R-Nb2O5 (C2/m), +2% uniaxial strain along [100], other dimensions held / HSE06@PBE / calculated energy band gap 4.04 eV; vs lab value: unstrained Nb2O5 (phase not stated): band gap 3.48 eV
hexagonal CaAgAs (#194), constrained to the CaAuAs lattice / r2SCAN (remark: doubtful: so small a gap may close between the k-points) / calculated energy band gap 0.07 eV
hexagonal MoSSe (#187) / SCAN / calculated energy band gap 0.69 eV; vs lab value: MoSSe (P3m1): optical gap 1.68 eV (film, 1 layer, photoluminescence)
rhombohedral InAlAsSb (#160), -0.5% [0001] uniaxial strain / PBE / calculated energy band gap 0.00 eV
tetragonal CO2 (carbon dioxide) (#136), at 9 GPa / HSE06@PBE / calculated energy band gap 2.49 eV
alpha-quartz silicon(IV) oxide (#152), -1% biaxial strain parallel to (0001) / HSE06 / calculated energy band gap 7.48 eV; vs lab value: unstrained SiO2 (quartz, P3121): band gap 9.0 eV (approximate)
tetragonal Al3As2Sb (#119), constrained to the Ga3As2Sb lattice / HSEsol / calculated energy band gap 1.76 eV
monoclinic ZrSiN2O (#8) / HSE06 / calculated energy band gap 4.13 eV
P-aurous bromide / LDA / calculated energy band gap 1.28 eV
monoclinic Sn4Se5S3 (#8), +1% [100] uniaxial strain / HSE06@PBE / calculated energy band gap 1.01 eV
Y2ScAlO6 (P-6m2), +1% biaxial strain in the (0001) plane / HSEsol / calculated energy band gap 4.85 eV
orthorhombic FeCoPtNi (#47), +1.6% biaxial strain parallel to (001) / SCAN / calculated energy band gap 0.00 eV
PtP2SnSe6 (C2), -0.5% uniaxial strain along [001] / r2SCAN+rVV10 / calculated energy band gap 0.68 eV
Sc4InN5 (R-3m), +1.6% biaxial strain in the (0001) plane, other dimensions held / BLYP / calculated energy band gap 0.64 eV
tetragonal InAlSb2 (#115), -1.5% biaxial strain parallel to (001) / HSE06 / calculated energy band gap 1.36 eV
hexagonal TaWTiN3 (#174) / AM05 / calculated energy band gap 0.00 eV
TiO2(B) (C2/m) / HSE06 / calculated energy band gap 4.30 eV; vs lab value: band gap 3.0 eV (TiO2 (B), n-type)
3C-SiC (F-43m) / PW91 / calculated energy band gap 1.42 eV; vs lab value: band gap 2.2 eV (3C, bulk)
tetragonal Ba2InTaO6 (barium indium tantalate) (#123) / r2SCAN / calculated energy band gap 1.02 eV
PdNb2Te6, sheet / r2SCAN+rVV10 / calculated energy band gap 0.00 eV
orthorhombic BaPbHf2O6 (#38) / PBE0 / calculated energy band gap 5.89 eV
HfSSe, sheet, +1% biaxial strain in its plane / HSE06@PBE / calculated energy band gap 1.78 eV
orthorhombic Cu3NbTe2S2 (#35), constrained to the Cu3NbSe2S2 lattice / r2SCAN / calculated energy band gap 1.12 eV
monoclinic Li2CdGeO4 (#12) / r2SCAN / calculated energy band gap 2.59 eV
rhombohedral NaCrSe2 (#166), -0.75% [1-100] uniaxial strain / LDA / calculated energy band gap 0.59 eV
rhombohedral Na2TaNbO6 (#146) / r2SCAN / calculated energy band gap 3.06 eV
monoclinic WMoTe4 (#8), at 1 GPa / GW (G0W0 from PBE) / calculated energy band gap 0.93 eV
monoclinic ScTaO4 (scandium orthotantalate) (#7), -1% biaxial strain parallel to (010) / PBEsol / calculated energy band gap 3.06 eV
rhombohedral Ga2PBi (#160), -2% [0001] uniaxial strain / PBE+D3 / calculated energy band gap 0.00 eV
hexagonal LiMgPt4 (#174) / optB88-vdW / calculated energy band gap 0.00 eV
orthorhombic GeF2 (germanium(II) fluoride) (#19), -1.5% biaxial strain parallel to (100) / HSE06@PBE / calculated energy band gap 5.17 eV
ScAl2InO6 (R3) / PBE / calculated energy band gap 3.51 eV